Simulation summary

CdGaAlSe4 in I-4 by DFT (r2SCAN) => computed minimum direct energy gap 2.391 eV
K2S3 in Pnma by DFT-PBEsol => V/N 26.4 Å³ per atom [lab value: K2S3 (Cmc21): volume = 27.08 Å³/atom (diffraction)]
LaSb5O12 in R-3m, -2.4% biaxial strain in the (0001) plane by CHGNet 0.3.0+D3(BJ) (machine-learned potential) => ΔE vs. the undeformed cell 10.43 meV/atom, mean in-plane normal stress in the tension-positive convention -4.998 GPa
Ga3AlN3P in P3m1 by PET-MAD-S 1.6 (machine-learned potential) (remark: without LO-TO splitting) => highest optical phonon frequency at Γ 746 cm^-1